DFT results

According to PET-OMat-S (machine-learned potential), C1 N1 Nb2 Ti4 (P3̄m1) has an enthalpy of formation of -0.67 eV per atom. At the PET-OMAD-S (machine-learned potential) level, hexagonal BaTiO3 (P63/mmc) (+4.5% shear strain between [0001] and [1-100]) shows a strain energy of 5.428 meV atom⁻¹ and a σ_shear of 2.973 GPa. According to AM05, the zirconium titanium nitride ZrTi₄N₅ (I4/m) has an atomic volume of 9.8 Å³ per atom. According to PBEsol, Ge4 Ru3 Si1 (P3m1) (-1.5% (0001) biaxial strain) has an atomic volume of 17.2 Å³ per atom. At the r2SCAN level, IrSn4 (Ccce) (-1.5% biaxial strain in the (001) plane) (remark: doubtful) shows a density of states N(E) averaged over approximately EF ± 0.2 eV of 0.392 states/eV per atom and a strain energy of 5.153 meV atom⁻¹. According to EAM (force field), intermetallic Fe₇Co₄Ni₃ (P4mm) has a second-order elastic constant C44 of 117.8 GPa. According to rev-vdW-DF2, Pb4 S1 Se2 Te1 (Pm) has an enthalpy of formation of -0.51 eV per atom. At the SevenNet-l3i5 (machine-learned potential) level, N3 Nb2 Si1 (P3̄m1) (-3.6% (0001) biaxial strain) shows an atomic volume of 9.3 Å³ per atom. According to RPBE+U, kieserite-type H₂NiSeO₅ has a largest atomic spin magnetic moment of 1.839 Bohr magnetons. At the GFN1-xTB (tight binding) level, Ge1 Si2 Sn1 (P4̄m2) (under biaxial strain of +1.5% in the (001) plane, other dimensions fixed) shows a strain energy of 5.547 meV atom⁻¹ and a direction-averaged in-plane stress σip (positive for tension) of 2.278 GPa. According to PBE, the titanium tin oxide Ti₃SnO₈ (C2/m) has an electron band mass of 0.73 m_0. According to HSE06, a sheet of WMoO6 has a computed direct band gap of 3.529 eV. At the PBE level, C1 Cr1 N1 Ti1 (Pmmm) (-1.2% (001) biaxial strain) shows a longest C–neighbour distance in the first coordination sphere of 2.099 angstrom and a lattice strain Δd/d0 of the (001) planes of 0.471 %. According to LDA, intermetallic La₂Ag₄PbGa (R3̄m) ([11̄00]–[0001] shear strain: +5.4%) has a mean nearest-neighbor separation of 2.903 angstrom, a minimum first-shell distance around Pb of 3.103 angstrom and a longest Pb–neighbour distance in the first coordination sphere of 3.496 angstrom. According to LDA, hcp Ir (P6₃/mmc) (+2% (0001) biaxial strain) has a density of states N(E) averaged over approximately EF ± 0.2 eV of 1.213 states/eV per atom and a direction-averaged in-plane stress σip (positive for tension) of 12.89 GPa. At the PBE+D3(BJ) level, the tungsten vanadium sulfide WVS₄ (P6̄m2) (+0.5% (0001) biaxial strain) shows a unit cell dimension a of 3.164 angstrom, a lattice parameter c of 11.84 angstrom, a calculated density of 5.872 g/cm3, a mean nearest-neighbor separation of 2.378 angstrom, a minimum first-shell distance around S of 2.348 angstrom and a longest S–neighbour distance in the first coordination sphere of 2.408 angstrom. At the HSEsol level, Hf1 O4 Si1 (Cmmm) shows a computed VBM–CBM gap of 3.39 eV. Experimentally, Hf1 O4 Si1 (amorphous) has a band gap of 6.0 eV. At the PBEsol level, Br2 Cl1 Tl3 (P6̄m2) shows a computed direct band gap of 1.712 eV. According to r2SCAN, Co2InSb (P21) (+1.5% uniaxial strain along [001]) has a unit cell dimension a of 4.943 angstrom, a b lattice parameter of 4.924 angstrom, a lattice parameter c of 5.093 angstrom, a calculated density of 9.519 g/cm3, a mean nearest-neighbor separation of 2.520 angstrom and a minimum first-shell distance around Co of 2.490 angstrom. At the MACE-MPA-0 (machine-learned potential) level, rocksalt LaP shows a polycrystalline longitudinal sound velocity of 5.090 km/s, a speed of sound (shear waves, polycrystal) of 3.051 km/s and an elastic-constant Debye temperature TD of 331.8 K. According to LAK, SiTiN (Pmn21) has a magnetization M of 0.32 μB/atom. At the PET-MAD-S 1.6 (machine-learned potential) level, CsCl-type LiHg (Pm3̄m) shows an atomic volume of 17.9 Å³ per atom. When LiHg (Pm-3m) is measured, the volume is 17.76 Å³/atom (diffraction). According to PBE, rocksalt ZnO (+2% (111) biaxial strain) (remark: without LO-TO splitting) has a top zone-centre optical mode of 188 cm⁻¹. Measurements on unstrained ZnO (P63mc) find a highest zone-centre phonon of 551.7 cm⁻¹ (single crystal, 10 K, inelastic neutron scattering). At the PBEsol level, the lithium indium oxide LiInO₂ (I4₁/amd) (+2% axial strain in the [001] direction) shows an atomic volume of 11.0 Å³ per atom. At the r2SCAN level, 4H-SiC (P63mc starting geometry) shows an E − E(R3m) of 0.00 meV atom⁻¹. According to PBE, Ga3 In2 P1 Sb4 (R3m) (-1% (101̄0) biaxial strain) has a strain energy of 1.752 meV atom⁻¹ and a direction-averaged in-plane stress σip (positive for tension) of -0.885 GPa. According to PBEsol, the lead carbide Pb₃C₅ (P3m1) has a calculated density of 9.493 g/cm3, a mean nearest-neighbor separation of 1.964 angstrom, a unit cell dimension a of 2.865 angstrom, a lattice parameter c of 16.78 angstrom and a d_avg (C site to first-shell neighbours) of 1.804 angstrom. According to SevenNet-l3i5 (machine-learned potential), Sr5Cd4Al (P4/mmm) has a B0 of 24 GPa. According to PET-OMat-S (machine-learned potential), orthorhombic BeSiN2 (Pna21) has an atomic volume of 8.5 Å³ per atom. Experimentally, it has a volume of 8.36 Å³/atom (diffraction). At the LDA level, C1 Ge3 Si2 Ta2 (Cmm2) (at a pressure of 8 GPa) shows a unit cell dimension a of 8.670 angstrom, a b lattice parameter of 15.65 angstrom, a lattice parameter c of 3.421 angstrom, a calculated density of 9.271 g/cm3, a mean nearest-neighbor separation of 2.280 angstrom and a minimum first-shell distance around Ge of 2.450 angstrom. At the r2SCAN level, intermetallic FeCoNi₂ (Pmm2) (-3% (001) biaxial strain) shows a magnetization M of 1.46 μB/atom. According to PBEsol, Bi2 Cu3 In3 N2 (P4mm) has an atomic volume of 18.8 Å³ per atom.